DFT results

Within r²SCAN+rVV10, GeSb2Te4 (GST-124) in R3m (-1.2% strain applied along the [11-20] axis) is found to have a volume of 31.4 Å³ per atom.
Al5AgTi4 in P4/mmm (+1.6% strain applied along the [001] axis) was studied in PET-MAD-S 1.6 (machine-learned potential), where its volume equals 16.2 Å³ per atom.
Cs3K3Sb2 in R-3m was studied in r²SCAN, where its volume equals 58.0 Å³ per atom.
PtCa2O4 in Cmmm was studied in MACE-MPA-0 (machine-learned potential), where its volume equals 14.6 Å³ per atom.
Within PET-MAD-S 1.6 (machine-learned potential), Ga2Pt2ScIn in P-3m1 is found to have a volume of 17.3 Å³ per atom.
Cu2GeTe3 (copper germanium telluride) in Imm2 was studied in r²SCAN, where its volume equals 26.8 Å³ per atom.
Measurements on Se (P21/c) at ambient pressure find a volume of 28.47 Å³/atom (173 K, diffraction). Within r²SCAN+D4, Se in R-3m (at 8 GPa) is found to have a volume of 21.7 Å³ per atom.
SrCaMg2Ag4 in Pmm2 (+2.4% biaxial strain in the (010) plane) was studied in r²SCAN, where its volume equals 25.2 Å³ per atom.